DFT results

According to DFT (PBE), Cr2MoSi6 (I4/mmm) (spin polarization neglected) has a crystallographic density D_x of 5.43 g/cm³, a crystal binding energy relative to isolated atoms of 5.05 eV atom⁻¹ and an electronic density of states at the Fermi level N(E_F) of 0.09 per eV per atom.
According to r2SCAN meta-GGA, CuGe2P3 (Cc) has a total magnetic moment per atom of 0.0 Bohr magnetons per atom.
According to r²SCAN+rVV10, GeNBr (Cm) has a crystallographic density D_x of 4.16 g/cm³, an energy relative to competing phases of 41 meV atom⁻¹ and a crystal binding energy relative to isolated atoms of 3.82 eV atom⁻¹.
According to r2SCAN meta-GGA, InAu2EuO4 (P2/m) has a shear elastic modulus of 27 GPa and a modulus of elasticity in tension of 75 GPa.
At the r²SCAN+rVV10 level, CuCsCl3 (P2_12_12_1) shows a computed E_g^dir of 0.81 eV. In the lab, CuCsCl3 (hexagonal, P6122) shows an optical gap of 2.2 eV (film, 298 K, direct, UV-Vis Tauc plot).
At the r²SCAN+rVV10 level, RuScAs (P-62m) shows a bulk modulus K of 173 GPa.
At the HSE06+D3 level, cubic perovskite TlMnCl3 (Pm-3m) shows a computed E_g^dir of 5.20 eV and a crystallographic density D_x of 4.73 g/cm³. Experimentally, TlMnCl3 (phase not stated) has a density of 4.74 g/cm³ (297 K, immersion in n-dodecane).
At the r²SCAN+rVV10 level, V2Ca3Li4N6 (C2/m) shows a crystallographic density D_x of 3.17 g/cm³, an energy relative to competing phases of 8 meV atom⁻¹ and a crystal binding energy relative to isolated atoms of 4.62 eV atom⁻¹.
According to r2SCAN meta-GGA, CuN2O6 (P2_1/c) has an atomic volume of 14 A^3/atom. Measurements on CuN2O6 (Pmn21) find a volume of 12.92 Å³/atom (diffraction).
At the r2SCAN meta-GGA level, NbHf2InO8 (P1) shows an energy relative to competing phases of 40 meV atom⁻¹ and a crystal binding energy relative to isolated atoms of 6.81 eV atom⁻¹.
According to r2SCAN meta-GGA, V2Cu4O9 (P1) has an atomic volume of 12 A^3/atom.
According to r2SCAN meta-GGA, FeMg2H6 (Fm-3m) has an atomic volume of 7 A^3/atom. When it is measured, the volume is 7.38 Å³/atom (diffraction).
At the DFT (PBE) level, NdSeCl (P-62m) shows a crystallographic density D_x of 5.88 g/cm³ and an energy relative to competing phases of 34 meV atom⁻¹.
At the r2SCAN meta-GGA level, Ti5Si3 (I4/mcm) shows a magnitude of the spin polarisation of the Fermi-level density of states of 0.0 %.
At the r²SCAN+rVV10 level, GaCoS3 (Cmc2_1) shows a computed energy gap of 0.3 eV.
At the r²SCAN+U level, Fe2Rb7F11 (C2/m) shows a crystallographic density D_x of 4.03 g/cm³ and an energy relative to competing phases of 16 meV atom⁻¹.
At the r2SCAN meta-GGA level, AgLaOS (P4/nmm) shows an enthalpy of formation of -2.2 eV atom⁻¹.
According to DFT (PBE), Bi3Yb4 (I-43d) has a B of 40 GPa, a shear elastic modulus of 23 GPa and a modulus of elasticity in tension of 58 GPa. As measured, it has a bulk modulus of 32 GPa (anti-Th3P4 type, polycrystal, 298 K, Murnaghan fit, 0-100 kbar, high-pressure X-ray diffraction).
At the r²SCAN+rVV10 level, Bi3Ba4KO (I4/mcm) shows an enthalpy of formation of -1.5 eV atom⁻¹.
At the r²SCAN+rVV10 level, OsScPb2O6 (C2/m) shows a crystallographic density D_x of 9.61 g/cm³, an energy relative to competing phases of 0 meV atom⁻¹ and a crystal binding energy relative to isolated atoms of 5.55 eV atom⁻¹.
At the r2SCAN meta-GGA level, CuNdS2 (P2_1/c) shows a crystallographic density D_x of 5.66 g/cm³ and an energy relative to competing phases of -35 meV atom⁻¹.
According to HSE06 hybrid DFT, SiO2 (I-42d) has a computed energy gap of 7.7 eV. Experiment gives SiO2 (amorphous, fused silica) a band gap of 9.0 eV (298 K).
According to G0W0@r²SCAN, before the exciton, ScKS2 (R-3m) has a computed fundamental gap from G0W0 without electron–hole interaction of 3.55 eV.
At the r²SCAN+U level, Fe2AuF3 (Imm2) shows an atomic volume of 14 A^3/atom.
At the r2SCAN meta-GGA level, Cu3PdN (Pm-3m) shows an enthalpy of formation of 0.0 eV atom⁻¹.
According to a learned potential, KLiSiF6 (P63mc) has a relative energy of the lowest competing CSP structure (this crystal = 0, both MLIP-relaxed) of -39 meV atom⁻¹.
At the DFT (PBE) level, Ta2BaO6 (Pbam) shows an enthalpy of formation of -3.0 eV atom⁻¹.
At the r²SCAN+rVV10 level, Ba4Rb2S5 (P-3m1) shows a total magnetic moment per atom of 0.0 Bohr magnetons per atom.
According to r2SCAN meta-GGA, YMg3 (Pm-3m) has an atomic volume of 25 A^3/atom.
According to r2SCAN meta-GGA, TiYLiO4 (Pbcm) has a crystallographic density D_x of 4.33 g/cm³, an energy relative to competing phases of 35 meV atom⁻¹ and a crystal binding energy relative to isolated atoms of 6.44 eV atom⁻¹.
At the DFT (PBE) level, GaRhY (Pnma) shows an atomic volume of 19 A^3/atom.
According to r2SCAN meta-GGA, K2ZnMnF6 (Fm-3m) has a largest local moment of 4.21 μB, a magnetization of 0.00 T and a min(E_non-FM) − E_FM of -4 meV per magnetic atom.